Within HSEsol, Zn₂La₄SrBaO₁₀ (I422) is found to have a calculated band gap of 4.6 eV. AlP2 (P6/mmm) was studied in LDA, where its calculated band gap equals 0.0 eV. Within HSE, Ga₄SrO₇ (C2/c) (+0.75% uniaxial strain along [010]) is found to have a calculated band gap of 4.4 eV. Within HSE, MgBaO₂ (P4/mmm) is found to have a calculated band gap of 1.4 eV. Within rVV10, Mo₃S₅Se (Cm) is found to have a calculated band gap of 0.0 eV. potassium chloroplatinite (P4/mmm) was studied in LDA, where its calculated band gap equals 1.7 eV. Within PBEsol0, nickel tungsten oxide (P2/c) (+2% biaxial strain in the (001) plane, other dimensions held) (remark: not the ground state) is found to have a calculated band gap of 4.3 eV. In experiments on NiWO4 (P2/c), the optical gap is 3.0 eV (from a Tauc plot that assumes an indirect gap, at room temperature, by optical absorption, on a platelet of compacted powder). Within MS0, CsCl-type iron monosilicide (-2% biaxial strain in the (111) plane) is found to have a calculated band gap of 0.0 eV. Experimentally, unstrained FeSi (P213) has a band gap of 0.06 eV (electrical transport).